DFT results

crystal	symmetry	case	theory	remark	result	experiment
Zr2CuB2	No. 65	-	r2SCAN	-	volume per atom 13.2 A^3/atom	-
ScAu2Si2	I4/mmm	-	r2SCAN	without LO-TO splitting	highest optical phonon frequency at Γ 531 cm^-1	-
AuAsS2	Pm	-	r2SCAN+D3(BJ)	-	volume per atom 23.4 A^3/atom	-
Zr2Sn3S10	No. 164	-	rVV10	-	orientationally averaged effective hole mass (harmonic average) 0.722 m_e; VRH shear modulus G 22.06 GPa; E_Hill 55.33 GPa; C11 122.4 GPa; C12 31.12 GPa	-
HfRh2Cu	No. 123	-	rev-vdW-DF2	without LO-TO splitting	highest optical phonon frequency at Γ 207 cm^-1	-
AlZr2Ti	No. 123	at the lattice parameters of MgZr2Ti	OFR2	-	N(E) within ~0.2 eV of EF 1.164 states/eV per atom; average electron speed at the Fermi level 2.563 10⁵ m/s	-
GaAl3N4	P-4m2	-	WC	-	computed direct band gap 3.285 eV	Al0.75Ga0.25N (alloy, wurtzite, P63mc): band gap = 5.25 eV (film, 300 K, deep-UV photoluminescence)
InAl3PSb3	No. 160	uniaxially strained by -3% along [11-20]	r2SCAN	-	lowest Γ-point phonon frequency excluding acoustic modes (imaginary reported as negative) 41.04 cm^-1	-
Ba3GeO5	No. 215	-	PBEsol	-	bulk modulus K 78 GPa	-
YLuO3	No. 155	-	r2SCAN+D3(BJ)-ATM	-	volume per atom 14.0 A^3/atom	-
ZrTiTa2Mo6	No. 38	-	PBEsol	-	N(E) within ~0.2 eV of EF 0.838 states/eV per atom	-
W5Mo	P4/mmm	on the lattice of Nb5Mo	PBEsol	-	ρab (phonon-limited, 300 K) 8.180 μΩ-cm; phonon-limited resistivity along the c axis at 300 K 8.480 μΩ-cm; electron-phonon coupling constant λ 0.345; electron MFP at 300 K 12.12 nm	-